Zr3Nb2Si5 [Cmcm] | r2SCAN | theoretical band gap: 0.00 eV
tetragonal γ-AlLiO$_{2}$ | HSE06 | theoretical least direct gap: 6.55 eV
Sn$_{2}$PtCs$_{2}$ [Cmmm, orthorhombic] | r2SCAN+rVV10, from the optical spectrum | plasma energy of the free electrons: 2.41 eV
AuNaO$_{2}$ [Cmcm, orthorhombic] | r2SCAN | density-of-states mass of the electrons: 1.66 mₑ | electron mass in the lightest direction: 0.47 mₑ | electron mass in the heaviest direction: 3.22 mₑ | electrons' distance to the next band at their edge: 0.02 eV | density-of-states mass of the holes: 2.62 mₑ | hole mass in the lightest direction: 1.26 mₑ
B$_{3}$AsSe$_{6}$ [P31m, trigonal] | r2SCAN with independent particles and HSE06's gap | electronic permittivity by independent particles: 7.47 | spread of the onset of absorption between polarisations: 0.71 eV | limiting solar efficiency of a film 500 nm thick: 18.5 % | absorption coefficient at 589 nm: 1.66 per μm
Sr2MgCd2 [C2/m] | r2SCAN | share of sunlight that a flat surface absorbs: 30 % | plasmonic quality −ε1/ε2 at 350 nm: 0.61 | reflectance at 350 nm: 46 % | transmittance of daylight through a film 10 nm thick: 47 % | contrast of the reflectance between polarisations at 350 nm: 2 points | ratio of the second-greatest to the greatest of the three principal plasma energies: 0.99
TlBe$_{2}$BO$_{3}$F$_{2}$ [R32, rhombohedral] | DD-r2SCANH with spin-orbit coupling | theoretical band gap: 7.18 eV
MoTi [I4/mmm, tetragonal] | BEEF-vdW | density: 7.38 g/cm³ | states at Fermi level: 1.53 per eV per atom
Li4SrP2 [R-3m] | r2SCAN | density: 2.36 g/cm³ | energy above competing phases: -13 meV/atom | cohesive energy: 3.09 eV/atom
YCoGe2 [Cmcm] | r2SCAN | root-mean-square Fermi velocity: 5.82 10⁵ m/s | ratio of the highest to the lowest plasma frequency: 2.09
IrCr$_{6}$Si [Pm-3, cubic], spin-unpolarized | r2SCAN | formation energy: -0.02 eV/atom
SbF$_{3}$ [R-3, rhombohedral] | r2SCAN+rVV10 | density: 4.55 g/cm³ | cohesive energy: 3.80 eV/atom; vs measured: SbF3 (Ama2): cohesive energy 3.66 eV per atom (heats of formation); SbF3 (orthorhombic, Ama2): density 4.379 g/cm³ (294 K)
AuScSi [P6$_{3}$mc, hexagonal] | r2SCAN | volume: 17.8 Å³/atom; vs measured: AuScSi (P-6m2): volume 17.42 Å³/atom (diffraction)
ThGeO$_{4}$ [I4$_{1}$/a, tetragonal] | r2SCAN (remark: without LO-TO splitting) | highest zone-center phonon frequency: 774 cm-1
PdTe$_{5}$ [P2/m, monoclinic] | r2SCAN | net magnetic moment: 0.00 μB/atom
Y(CO$_{3}$)(OH) [Fdd2, orthorhombic] | r2SCAN, static, by perturbation theory | powder-averaged static d: 3.04 pm/V | largest static d for like polarisations: 4.79 pm/V
Pd5SbAs [P4/mmm] | r2SCAN, for the best-conducting or the mean polarisation | energy of the lowest plasmon for the best-conducting or the mean polarisation: 19.27 eV
BeCs$_{3}$IBr$_{4}$ [I4/mcm, tetragonal] | r2SCAN+rVV10 | energy above competing phases: 20 meV/atom
beta-ZnC$_{2}$O$_{4}$ | the Bethe-Salpeter equation (on r2SCAN's bands) | total oscillator strength of the first bright exciton: 0.13 per nm³ | height of the lowest singlet exciton above the lowest triplet: 292.0 meV | best-polarised oscillator strength of the first bright exciton: 0.4 per nm³ | binding energy of the lowest singlet exciton by the Bethe-Salpeter equation: 1.802 eV | height of the first bright exciton above the lowest singlet: 334 meV | separation of the lowest singlet from the first that isn't dark: 0.000 meV
Sr3Ga2N4 [Pnna] | HSE06 | theoretical least direct gap: 2.76 eV
Zn3Al2Te6 [R3] | perturbation theory (r2SCAN) | electronic permittivity, as AMSET was given it: 7.4
NbNaBr$_{2}$Cl$_{6}$ [P-1, triclinic] | r2SCAN+rVV10 | formation energy: -1.34 eV/atom
KSi$_{2}$N$_{3}$ [C2/c, monoclinic] | a calculation of effective masses (r2SCAN on HSE06's structure, without spin-orbit coupling) | mean hole mass in r2SCAN: 1.00 mₑ | density-of-states mass of the electrons: 1.36 mₑ | electron mass in the lightest direction: 0.59 mₑ | electron mass in the heaviest direction: 1.17 mₑ | electrons' distance to the next band at their edge: 0.40 eV | density-of-states mass of the holes: 2.29 mₑ
Zr3NbGa2 [P-3m1] | r2SCAN | net magnetic moment: 0.00 μB/atom
Cu2WSe4 [I-42m] | HSE06 | theoretical band gap: 1.96 eV
SrAg2 [Imma] | r2SCAN+rVV10 | highest plasma frequency of any direction: 4.97 eV | difference between the highest and the lowest plasma frequency: 0.85 eV
GaZn$_{3}$Cu$_{4}$ [Im-3m, cubic], compare: elements | PBEsol | volume in PBEsol: 12.43 Å³ per atom | formation energy in PBEsol: -0.106 eV per atom
CsCl-type IrSc | r2SCAN, from the Fermi surface | mean plasma frequency: 3.65 eV
CaAu4Zn2 [I4/mmm] | r2SCAN+rVV10 | net magnetic moment: 0.00 μB/atom
Cs$_{2}$N$_{3}$Cl [I4/mmm, tetragonal] | r2SCAN | volume: 27.6 Å³/atom
Na$_{2}$BH$_{4}$ [P3m1, trigonal] | r2SCAN | net magnetic moment: 0.00 μB/atom
Mn$_{2}$MoB [Cmcm, orthorhombic] | a learned potential, quasi-harmonic to first order, on a structure that the potential relaxed and DFT didn't | mean linear thermal expansion at 300 K by a learned potential: 8.9 10⁻⁶/K | mean Grüneisen parameter at 300 K by a learned potential: 2.02 | thermal pressure coefficient at 300 K by a learned potential: 6.44 MPa/K | thermal expansion along a at 300 K by a learned potential: 21.7 10⁻⁶/K | thermal expansion along b at 300 K by a learned potential: 1.4 10⁻⁶/K | thermal expansion along c at 300 K by a learned potential: 3.7 10⁻⁶/K